Simulation summary

ordered Cd0.5Zn0.5S0.5Se0.5 (space group P3m1, #156), +2.4% uniaxial strain parallel to [0001] | Stillinger-Weber (force field) | atomic volume 24 A^3/atom
ordered Mg0.5Zn0.5O (space group Cm, #8), +4.5% shear deformation between [100] and [010] | DFT (PBE) | calculated minimum direct band gap 1.698 eV [lab value: Mg0.5Zn0.5O (alloy, P63mc): band gap = 4.5 eV (film)]
Li4AgBr5 (space group I4/mmm, #139) | B3LYP | calculated minimum direct band gap 4.963 eV
Cu2O3 (space group Pn-3m), on the lattice of Ag2O3 | TPSS | D(E) averaged from about 0.2 eV below to about 0.2 eV above EF 1.134 states/eV per atom | maximum local spin moment 0.000 Bohr magnetons
Zr2Nb3N5 (space group P-6m2, #187) | PET-OMat-S (machine-learned potential) | incompressibility 270 GPa
Fe3CoPt4 (space group C2/m, #12) | DFT (PBE) | D(E) averaged from about 0.2 eV below to about 0.2 eV above EF 0.644 states/eV per atom | electron spin polarization in an energy window around EF -40.24 % | maximum local spin moment 3.022 Bohr magnetons
Ag2SnBr6 (space group Fm-3m), on the lattice of K2SnBr6 | HSE06@PBE | calculated minimum direct band gap 2.151 eV
Co3Cu4Ti (space group P3m1, #156) | SevenNet-0 (machine-learned potential) | C44 20.20 GPa
La2Mn3Ir3Ge4 (space group P2/m, #10) | DFT (PBE) | D(E) averaged from about 0.4 eV below to about 0.4 eV above EF 0.625 states/eV per atom | electron spin polarization in an energy window around EF -43.11 % | maximum local spin moment 2.537 Bohr magnetons
β-NaS (space group P63/mmc, #194), under biaxial strain of +1% in the (0001) plane | DFT (PBEsol) | strain energy per atom 0.608 meV/atom | average in-plane stress (σxx + σyy)/2 (tensile > 0) 0.728 GPa
HfTaNb4N6 (space group Pm, #6) | DFT (PBEsol) (remark: doubtful: it relaxed to a cell whose proportions differ from the given one's by over 8%) | calculated electronic band gap 0.0 eV
Li2HgI4 (space group I-4, #82) | revPBE+D3(BJ) | incompressibility 18 GPa